Calculated properties

Q: What does LDA (VWN) give for iron digermanide (space group No. 69)?
A: The density of states within about 0.4 eV of the Fermi level is 0.539 states/eV per atom and the largest spin moment on one atom is 1.321 μB.
As measured, FeGe2 (tetragonal Al2Cu type, I4/mcm) has an ordered moment of 1.2 μB (for Fe).

Task: estimate the PBEsol result for Ti$_2$NbCo$_8$Cu (space group No. 25) (-2% biaxial strain in the (001) plane).
Answer: density of states within about 0.4 eV of the Fermi level 1.314 states/eV per atom, energy relative to the unstrained cell 11.41 meV/atom and mean in-plane stress, positive in tension -7.985 GPa

Q: What does r2SCAN+rVV10 give for ZrTi$_3$Si$_8$ (space group No. 21) (+2% uniaxial strain along [100])?
A: The density of states within about 0.4 eV of the Fermi level is 0.323 states/eV per atom.

Task: estimate the PW91 result for Hf$_2$Co$_{12}$P$_7$ (space group No. 174) (no spin) (remark: doubtful).
Answer: density of states within about 0.4 eV of the Fermi level 0.834 states/eV per atom

Task: estimate the PBE result for Pb$_2$FeNbO$_6$ (space group No. 225) (no spin) (remark: doubtful).
Answer: density of states within about 0.4 eV of the Fermi level 0.431 states/eV per atom

Q: What does WC give for Ir$_2$RuCuAl$_8$ (space group No. 65)?
A: The density of states within about 0.4 eV of the Fermi level is 0.424 states/eV per atom.

Q: What does r2SCAN give for Ta$_2$WMoSi$_8$ (space group No. 35)?
A: The density of states within about 0.4 eV of the Fermi level is 0.229 states/eV per atom.

Task: estimate the rev-vdW-DF2 result for NiAuAg6In4 (space group Cm) (+1% biaxial strain in the (010) plane).
Answer: density of states within about 0.4 eV of the Fermi level 0.360 states/eV per atom